DFT results

[DFT (PBEsol)] WMoP2As2 (Cm), Te substituting for As (5-fold site), 12.5% Te: density of states within about 0.4 eV of the Fermi level = 0.275 states/eV per atom
[r²SCAN+rVV10] ZnHgTe2 (R3m), (11-20)-oriented surface, thickness t = 6.8 Å: electron affinity = 3.9 eV
[DFT (PBE)] aluminum niobate (Cmmm), neutral missing O atom (next to 1 Al and 2 Nb), biaxial ε_∥ = +2% on (001) ≡ {001}_tet, 24 atoms/cell: theoretical widest gap near the Fermi level = 1.218 eV, theoretical gap between filled and empty levels = 1.218 eV
[rev-vdW-DF2] 2H-WS2 (P63/mmc), sheet, 4 layers: ionization potential = 5.4 eV [experiment: WS2 (R3m): ionisation energy 5.74 eV (film, 1 layer)]
[RPBE] TiMoN2 (P-6m2): density of states within about 0.2 eV of the Fermi level = 0.446 states/eV per atom, mean Fermi velocity = 4.062 10⁵ m/s
[PET-MAD-S 1.6+D3(BJ) (machine-learned potential)] Ga2SeS (P3m1), neutral missing Se atom (site 1 of 2), 32-atom simulation cell, with respect to the elemental phases: formation energy = 3.2 eV
[PBE0] zinc-blende aluminum nitride: theoretical widest gap near the Fermi level = 5.262 eV, theoretical gap between filled and empty levels = 5.262 eV [experiment: band gap 5.4 eV (zincblende, 298 K)]
[HSE03] GaNbS2Se2 (Pm): theoretical smallest direct gap = 0.367 eV
[PET-MAD-S 1.6 (machine-learned potential)] LaPd2Ge2 (I4/mmm), (100)-oriented surface, thickness t = 4.4 Å: surface energy = 1.2 J/m2
[PBE+U] corundum-type titanium(III) oxide (R-3c), (0001)-oriented surface, thickness t = 9.3 Å: theoretical band gap = 0.0 eV [experiment: bulk Ti2O3 (corundum, R-3c): band gap 0.2 eV (approximate, semiconducting phase below 390 K)]
[DFT (PBE)] HfZr (R-3m), Sc incorporated on the Hf sublattice, 6.25% Sc-doped: lattice constant a = 3.186 Å, lattice constant c = 15.62 Å, mean distance from the doped site to its 12 nearest neighbours = 3.206 Å, change in volume per atom = -0.011 %
[DFT (PBE)] α-Na2MgPb: formation energy = -0.1 eV/atom
[DFT (PBE)] hexagonal Ta5Si3 (P63/mcm), neutral N interstitial, 32-atom cell: density of states within about 0.4 eV of the Fermi level = 0.480 states/eV per atom
[DFT (r2SCAN)] Mo2Cr (I4/mmm), (110)-oriented surface, thickness t = 8.7 Å (remark: doubtful: it includes the strain energy of another functional's geometry): surface energy = 3.0 J/m2
[PET-MAD-S 1.6 (machine-learned potential)] In5PAs4 (R3m): shear modulus (Hill average) = 24.73 GPa, Young's modulus (Hill average) = 64.86 GPa, elastic constant C11 = 96.38 GPa, elastic constant C12 = 40.59 GPa, elastic constant C13 = 34.61 GPa, elastic constant C33 = 103.8 GPa
[DFT-LDA] NiTi, (010)-oriented film, ~10 Å thick: work function = 4.5 eV
[DFT-LDA] IrCo2NiAl4 (P4/mmm), Zn incorporated on the Ni sublattice, 1/4 substitution (remark: doubtful: it includes the strain energy of another functional's geometry): substitution energy = 1.5 eV
[rev-vdW-DF2] anti-NiAs-type niobium nitride, (10-10)-oriented surface, thickness t = 7.8 Å: density of states within about 0.2 eV of the Fermi level = 0.478 states/eV per atom
[PBE0] K4Na4O2ICl3 (Amm2): theoretical band gap = 3.3 eV
[PET-OMAD-S+D3(BJ) (machine-learned potential)] CdInGaSe4 (I-4): bulk modulus = 41 GPa
[DFT (PBE)] PtSeTe (P3m1): formation energy = -0.4 eV/atom
[optB88-vdW] SnCdTe2 (R-3m), (11-20)-oriented surface, thickness t = 8.7 Å: ionization potential = 4.6 eV
[PBE+D3(BJ)] TaWSSe3 (P3m1): lattice constant a = 3.323 Å, lattice constant c = 12.52 Å
[DFT (r2SCAN)] NiAs-type SnCu, neutral missing Sn atom, in the copper-rich limit, using a cell of 32 atoms (remark: doubtful): formation energy = 1.6 eV